Calculated properties

1. HfZrO4 (P-421m): r²SCAN average volume per atom 12.7 A^3/atom
2. TiAs2O6H2 (P-3): rVV10 mass per unit volume 3.694 g/cc, mean NN distance 1.669 angstrom, lattice constant a 5.211 angstrom, c-axis length 5.652 angstrom, average distance from the H site to the atoms in its nearest-neighbour shell 1.517 angstrom
3. Cd4ZnTe5 (R3m): GGA-PBEsol B0 42 GPa
4. FeIr7 (Fm-3m), at 10 GPa: HISS (remark: not the ground state) electron spin polarization in an energy window around EF 2.60 %, largest on-site spin moment 3.773 μB
5. bct Si (No. 139), -0.75% uniaxial strain parallel to [001]: WC energy difference ΔE with respect to the unstrained lattice 0.616 meV per atom, axial stress under uniaxial loading (tensile positive) -1.236 GPa
6. Br1 Cl1 F2 Sr2 (No. 99): HSE06+BSE real part of the complex refractive index at 589 nm with excitonic effects 1.874
7. Au1 In2 Pd2 Sb1 (No. 166): optPBE-vdW calculated energy band gap 0.00 eV
8. Al3 Ge2 Mg3 Zn1 (No. 189): HSE density of states within about 0.2 eV of the Fermi energy 0.214 states/eV per atom
9. Hg3 Mg3 S4 Se2 (No. 99): GGA-PBEsol formation energy from the elements -0.69 eV per atom
10. ordered Cd0.25Hg0.5Zn0.25Te (No. 115), biaxially strained by -1% in the (110) plane: GAM calculated energy band gap 0.00 eV
11. Au2Sn (I4/mmm): HSE (remark: doubtful: it includes the strain energy of another functional's geometry) formation energy from the elements -0.06 eV per atom
12. Ag1 Al1 Se2 (No. 31): HSE calculated energy band gap 0.78 eV; vs experiment: Ag1 Al1 Se2 (chalcopyrite, I-42d): band gap 2.55 eV
13. anti-ThCr2Si2-type Gd2BiO2, +0.5% uniaxial strain parallel to [001]: HSE density of states within about 0.2 eV of the Fermi energy 0.106 states/eV per atom, electron spin polarization in an energy window around EF -1.53 %, largest on-site spin moment 6.932 μB, energy difference ΔE with respect to the unstrained lattice 0.148 meV per atom, axial stress under uniaxial loading (tensile positive) 0.473 GPa
14. Al2 In1 N3 (No. 164): GGA-PBEsol minimum optical phonon frequency ω_min at the Γ point (imaginary modes negative) 154.8 cm⁻¹, κl,avg (300 K) 14.89 W/(m·K), κph(300 K) perpendicular to the c axis 16.07 W/(m·K), c-axis lattice thermal conductivity at 300 K 12.55 W/(m·K), mean κ_lat of the monoisotopic crystal at T = 300 K 14.91 W/(m·K)
15. IrPtGe (P-62m): r²SCAN formation energy from the elements -0.14 eV per atom
16. RbKSb2S4 (C2): HSE average volume per atom 32.3 A^3/atom
17. Bi2 O7 Te2 (No. 12), +1% uniaxial strain parallel to [100]: GGA-PBEsol average volume per atom 16.2 A^3/atom
18. P2 Pd2 Sr1 (No. 139): GGA-PBEsol average volume per atom 17.1 A^3/atom; vs experiment: volume 17.48 Å³/atom (diffraction)
19. I1 N1 U1 (No. 129): LDA (VWN) total magnetic moment per atom 0.67 Bohr magnetons per atom
20. Cl1 F1 Mg2 O8 Ru2 (No. 8): HSE (remark: doubtful: it relaxed to a cell whose proportions differ from the given one's by over 8%) average volume per atom 17.3 A^3/atom
21. ordered Sc0.5In0.5N (No. 166), 2 GPa: GGA-PBEsol volumetric strain -0.996 %
22. CsIF6 (R-3), +2% biaxial strain in the (10-10) plane, other dimensions held: HSE calculated Eg (direct) 5.313 eV
23. Pd1 Sn1 Te4 (No. 12): LDA (VWN) density of states within about 0.2 eV of the Fermi energy 0.301 states/eV per atom
24. Bi1 Ca3 I2 Mg1 P1 (No. 6): DSH calculated energy band gap 1.37 eV
25. LiInSe2 (I-42d), on the lattice of LiGaSe2: GGA-PBEsol static dielectric constant 9.0; vs experiment: unstrained LiInSe2 (orthorhombic, Pna21): static permittivity 8.5
26. Co1 Fe2 Ge1 (No. 123), at the lattice parameters of Fe2SiGe: GGA-PBEsol density of states within about 0.2 eV of the Fermi energy 1.287 states/eV per atom, mean Fermi velocity ⟨vF⟩ 1.810 10⁵ m/s, electron spin polarization in an energy window around EF -48.58 %, largest on-site spin moment 1.613 μB
27. pyrite-type PtSb2, biaxially strained by -2.25% in the (001) plane: r²SCAN minimum optical phonon frequency ω_min at the Γ point (imaginary modes negative) 80.38 cm⁻¹
28. Sc2AlF9 (P-3m1), -2.4% biaxial strain in the (0001) plane: r²SCAN (remark: without LO-TO splitting) highest phonon wavenumber at q = 0 (without LO–TO splitting) 724 cm⁻¹
29. I4 In2 Sn1 (No. 12), 1.5 GPa: r²SCANh+SOC average volume per atom 37.1 A^3/atom
30. Cu1 Zn1 (No. 187): r²SCAN mass per unit volume 8.574 g/cc, mean NN distance 2.581 angstrom, lattice constant a 2.627 angstrom, c-axis length 4.177 angstrom, average Zn-site bond length (12 nearest neighbors) 2.604 angstrom; vs experiment: Cu1 Zn1 (zhanghengite, Pm-3m): density 8.32 g/cm³ (calculated from X-ray cell)
31. SnSi3CGe3 (Pm): GGA-PBEsol calculated energy band gap 0.00 eV
32. Li2 N2 Ti1 (No. 164), +1.2% uniaxial strain parallel to [1-100]: PET-MAD-S 1.6+D3(BJ) (machine-learned potential) average volume per atom 8.6 A^3/atom